DFT results

formula  symmetry  case  functional  remark  result  experiment
AlLaLuO6Sc  No. 146  -  r2SCAN0  -  calculated E_gap 6.60 eV  -
LaYGa2O6  P4/mmm  at 6 GPa  PBEsol  -  ΔV/V0 -2.809 %  -
delafossite CuAlO2  R-3m  -  GW (G0W0@PBE)  -  calculated E_gap 2.98 eV  -
fluorite TiO2  Fm-3m  -  LDA  -  atomic volume 8.9 A^3/atom  TiO2 (P42/mnm): volume 10.41 Å³/atom (diffraction)
Pb2SSe5Sn4  No. 8  uniaxially strained by -1.5% along [001]  SCAN  -  atomic volume 27.8 A^3/atom  -
SnGeS2  P21/m  on the lattice of SnGeSe2  rev-vdW-DF2  -  mean NN distance 2.521 Å; average S-site bond length (3 nearest neighbors) 2.603 Å  -
MgO4Zn3  No. 8  biaxially strained by +1.2% in the (100) plane  PBEsol  -  atomic volume 11.9 A^3/atom  -
O6Pb2TiZr  No. 38  uniaxially strained by -1% along [100]  PBEsol  -  calculated minimum direct band gap 2.225 eV  -
PbTi2SnO6  P4mm  -1.5% biaxial strain in the (110) plane  PBEsol  -  harmonic mean of the directional hole effective masses 0.430 m_e; energy difference ΔE with respect to the unstrained lattice 2.877 meV/atom; average in-plane normal stress (+ tensile, − compressive) -2.194 GPa  -
HfN8Zr7  No. 139  uniaxially strained by +1% along [100]  PBE  -  cell length c 18.33 Å; volumetric mass density 7.935 g/cm3; mean NN distance 2.283 Å; distance from zirconium to the closest atom in its first coordination shell 2.285 Å; distance from zirconium to the furthest atom in its first coordination sphere 2.318 Å; average Poisson strain -0.147 %  -
rock-salt PbSe  Fm-3m  +1.6% uniaxial strain along [110], other dimensions held  LDA  -  energy difference ΔE with respect to the unstrained lattice 1.977 meV/atom; uniaxial normal stress (compression negative) 1.500 GPa  -
HfS3SeZr  No. 156  biaxially strained by +3.6% in the (0001) plane  MACE-MPA-0+D3(BJ) (machine-learned potential)  -  energy difference ΔE with respect to the unstrained lattice 26.13 meV/atom; average in-plane normal stress (+ tensile, − compressive) 4.781 GPa  -
B2NSb  No. 164  -  rev-vdW-DF2  -  atomic volume 12.8 A^3/atom  -
AgAuCa2Sb4  No. 115  -  r2SCAN  -  atomic volume 25.3 A^3/atom  -
cubic GeSe  -  -  LDA  -  compression modulus 70 GPa  GeSe (Pnma): bulk modulus 37.9 GPa
CoOSZn  No. 156  biaxially strained by +1.2% in the (0001) plane  PBEsol  -  strain component in the direction normal to (0001) -0.887 %  -
C4CaZr  No. 2  biaxially strained by +1.2% in the (001) plane  PBEsol  -  atomic volume 12.8 A^3/atom  -
Au2Eu5In4  No. 55  -  PBE+U  -  net magnetization 3.27 Bohr magnetons per atom  -
O8TiVW2  No. 71  +2.4% (001) biaxial strain, out-of-plane dimension fixed  PBE  not the ground state  spin polarization near the Fermi level 27.83 %; average in-plane normal stress (+ tensile, − compressive) 13.01 GPa  -
Hf2MoV2W  No. 12  -  r2SCAN  -  atomic volume 17.0 A^3/atom  -
Au2CoCuSn4  No. 10  uniaxially strained by +0.75% along [001]  SevenNet-l3i5 (machine-learned potential)  -  energy difference ΔE with respect to the unstrained lattice 0.177 meV/atom; uniaxial normal stress (compression negative) 0.358 GPa  -
O4ScTa  No. 115  -  r2SCAN  -  calculated E_gap 3.01 eV  -
CLi  No. 71  biaxially strained by +1.5% in the (001) plane  PBEsol  without LO-TO splitting  highest optical phonon frequency at Γ 1878 cm^-1  unstrained CLi (Immm): highest zone-centre phonon 1872 cm⁻¹ (powder, Raman at room temperature)
FeGeSi  Fmmm  +3% biaxial strain in the (001) plane  PBEsol  -  atomic volume 13.4 A^3/atom  -
Al2B2N3P  No. 38  -  PBEsol  -  unit-cell edge length a 3.004 Å; b-axis length 5.952 Å; cell length c 8.841 Å; volumetric mass density 3.122 g/cm3; mean NN distance 1.771 Å  -
PbS2V  No. 194  -3% (11-20) biaxial strain, out-of-plane dimension fixed  r2SCAN  -  mean NN distance 2.442 Å; distance from lead to the closest atom in its first coordination shell 2.805 Å; distance from lead to the furthest atom in its first coordination sphere 3.277 Å  -
Os3NiSb3As5  Pm  -3% biaxial strain in the (001) plane  PBE  doubtful  D(E) averaged from about 0.4 eV below to about 0.4 eV above EF 0.259 states/eV per atom  -
Ag2Li7N3  No. 166  shear strain of +5.4% between the [1-100] and [0001] directions  PBE0@PBE  -  calculated E_gap 2.19 eV  -
C5Sn3  No. 215  -  PBEsol  -  formation energy 1.14 eV/atom  -
CoCuAl2  P4/mmm  -  LDA  -  D(E) averaged from about 0.2 eV below to about 0.2 eV above EF 0.489 states/eV per atom; average band velocity magnitude at EF 4.390 10⁵ m/s  -
HfZr2TiN4  C2  -  SevenNet-l3i5 (machine-learned potential)  -  isotropic aggregate VS 3.888 km/s; elastic Debye temperature θD 571.1 K  -
AlGaO3  No. 155  ordered, space group R32, 88% unlike pairs  BLYP  doubtful: it includes the strain energy of another functional's geometry  relative energy E_rel (reference: R3c ordering) 13.36 meV/atom  -